{"compound": "WCuKS₄", "space_group": "I4̄, No. 82", "method": "DFT-HSE06", "calculated band-gap energy [eV]": 2.3}
{"compound": "Si2Te3", "space_group": "P1", "method": "rev-vdW-DF2", "calculated band-gap energy [eV]": 1.3, "experiment": "Si2Te3 (hexagonal, P-31c): band gap = 1.89 eV"}
{"compound": "Rh₃CoFe₄", "space_group": "Im3̄m, No. 229", "method": "DFT-r2SCAN", "calculated band-gap energy [eV]": 0.0}
{"compound": "Ag₂LiF₆", "space_group": "C2/c, No. 15", "method": "DFT-r2SCAN", "calculated band-gap energy [eV]": 0.6}
{"compound": "Ni₃Co", "space_group": "P6₃/mmc, No. 194", "method": "DFT-PBEsol", "calculated band-gap energy [eV]": 0.0}
{"compound": "PdMgTe", "space_group": "F4̄3m, No. 216", "method": "DFT-HSE06", "calculated band-gap energy [eV]": 0.0}
{"compound": "GeNbO₄", "space_group": "Cc, No. 9", "method": "DFT-r2SCAN", "calculated band-gap energy [eV]": 1.9}
{"compound": "B2O3", "space_group": "Fdd2", "method": "DFT-r2SCAN", "calculated band-gap energy [eV]": 7.1, "experiment": "B2O3 (phase not stated): band gap = 9.0 eV"}
{"compound": "Hf₂GeN₄", "space_group": "Pmma, No. 51", "method": "DFT-HSE06", "calculated band-gap energy [eV]": 0.0}
{"compound": "Cu₂SrBaS₃", "space_group": "C2/m, No. 12", "method": "DFT-r2SCAN", "calculated band-gap energy [eV]": 1.5}
{"compound": "CrBa₂S₄", "space_group": "Pnma, No. 62", "method": "DFT-HSE06", "calculated band-gap energy [eV]": 1.8}
{"compound": "PdLa₂S₅", "space_group": "Pnma, No. 62", "method": "r²SCAN+rVV10", "calculated band-gap energy [eV]": 0.7}
{"compound": "RuHgCu₂Se₄", "space_group": "R3̄m, No. 166", "method": "r²SCAN+rVV10", "calculated band-gap energy [eV]": 0.0}
{"compound": "GaCuBaP₂", "space_group": "Pmc2₁, No. 26", "method": "DFT-r2SCAN", "calculated band-gap energy [eV]": 0.0}
{"compound": "Ba3Ni2O5", "space_group": "C2", "method": "r²SCAN+U", "calculated band-gap energy [eV]": 2.0}
{"compound": "LaY2P3", "space_group": "P-3m1", "method": "r²SCAN+rVV10", "calculated band-gap energy [eV]": 0.0}
{"compound": "Al₆CuPd₃Fe₂", "space_group": "P3̄m1, No. 164", "method": "DFT-r2SCAN", "calculated band-gap energy [eV]": 0.0}
{"compound": "Mn₄BaLi₂N₄", "space_group": "I4/mmm, No. 139", "method": "DFT-HSE06", "calculated band-gap energy [eV]": 1.3}
{"compound": "RuPoBr₆", "space_group": "Cm, No. 8", "system": "treated as non-magnetic", "method": "r²SCAN+rVV10", "calculated band-gap energy [eV]": 0.3}
{"compound": "alpha-LiAlH4", "space_group": "P21/c", "method": "DFT-HSE06", "calculated band-gap energy [eV]": 5.7}
{"compound": "trigonal Cs₃Sb₂Br₉", "space_group": "P3̄m1, No. 164", "method": "r²SCANh", "calculated band-gap energy [eV]": 2.6, "experiment": "optical gap = 2.31 eV (layered vacancy-ordered perovskite, powder, UV-vis reflectance)"}
{"compound": "Mg₅O₃", "space_group": "P3̄m1, No. 164", "method": "DFT-r2SCAN", "calculated band-gap energy [eV]": 0.0}
{"compound": "SbO₅As", "space_group": "C2/c, No. 15", "method": "DFT-HSE06", "calculated band-gap energy [eV]": 4.1}
{"compound": "Tl₅Si₂", "space_group": "P2/m, No. 10", "system": "treated as non-magnetic", "method": "DFT-r2SCAN", "calculated band-gap energy [eV]": 0.0}